DFT results

RbAuCl4 (C2/c) by r2SCAN+rVV10 → calculated band gap 2.1 eV; vs expt.: optical gap 2.37 eV (layered ABX4 type, monoclinic, powder absorption spectroscopy)
PbSi2O5 (Pnna) by hybrid DFT (HSE06) → calculated band gap 5.4 eV
BaLaPt₂Si₆ (P4mm) by DFT (r2SCAN) → calculated band gap 0.0 eV
InCl (Cmcm) by r2SCAN+rVV10 → calculated band gap 1.1 eV